Calculated properties

Task: estimate the rVV10 result for beta-MgCl2 (biaxially strained by +0.5% in the (0001) plane).
Answer: hole effective mass m_h* harmonically averaged over directions 1.136 mₑ, strain energy per atom 0.297 meV/atom and mean in-plane stress (negative in compression) 0.422 GPa

Task: estimate the DFT (r2SCAN) result for Sc5Al3N8 (R-3m) (at 8 GPa).
Answer: a-axis lattice constant 3.045 Å, lattice constant c 59.34 Å, density 4.368 g/cm³, average nearest-neighbor distance 2.129 Å, shortest N–neighbor distance in the first coordination shell 2.079 Å and longest N bond length in the first coordination shell 2.194 Å

Task: estimate the DFT (PBE) result for rhombohedral ScAlO3 (scandium aluminum oxide) (R-3c).
Answer: hole effective mass m_h* harmonically averaged over directions 0.925 mₑ

Q: What does DFT (PBEsol) give for Sc2C (P-3m1)?
A: The DOS near E_F (about ±0.2 eV) is 0.898 states/eV per atom, the mean carrier speed at the Fermi energy is 2.167 10⁵ m/s, the c11 is 188.5 GPa, the c12 is 61.76 GPa, the c13 is 16.77 GPa and the c33 is 136.1 GPa.

Experiment gives unstrained SiC (3C (zinc blende), F-43m) a highest zone-centre phonon of 797.5 cm⁻¹ (292 K, FTIR reflectance).
Task: estimate the DFT (PBEsol) result for beta-SiC (+2% [001] uniaxial strain) (remark: without LO-TO splitting).
Answer: highest Γ-point phonon frequency 797 cm-1

Q: What does DFT (r2SCAN) give for trigonal PbSiCSn (P3m1)?
A: The DOS near E_F (about ±0.2 eV) is 0.292 states/eV per atom and the mean carrier speed at the Fermi energy is 8.254 10⁵ m/s.

Q: What does PET-OMat-S (machine-learned potential) give for orthorhombic intermetallic PdAg3 (Cmmm)?
A: The softest optical mode frequency at q = 0 (negative if unstable) is 72.53 cm-1.

Experiment gives unstrained MgTe (β, wurtzite, P63mc) a band gap of 3.49 eV (direct).
Q: What does optB88-vdW give for wurtzite MgTe (P63mc) (biaxially strained by +0.75% in the (0001) plane)?
A: The calculated band gap is 2.40 eV.

Task: estimate the DFT (PBEsol) result for a two-dimensional structure of HfS2 (hafnium sulfide) (uniaxial strain of +0.75% in the sheet plane, transverse to the shortest primitive vector).
Answer: E_vac − E_VBM 6.31 eV

Q: What does DFT (PBE) give for monoclinic Y2Sc2AlIn3N8 (P2) (-0.75% [001] uniaxial strain)?
A: The calculated band gap is 1.09 eV.

Task: estimate the DFT (PBEsol) result for ZrW3O8 (P-4m2).
Answer: calculated band gap 0.00 eV

Task: estimate the DFT (PBE) result for hexagonal intermetallic Sc2CoAl3 (P63/mmc).
Answer: atomic volume 16.7 Å³/atom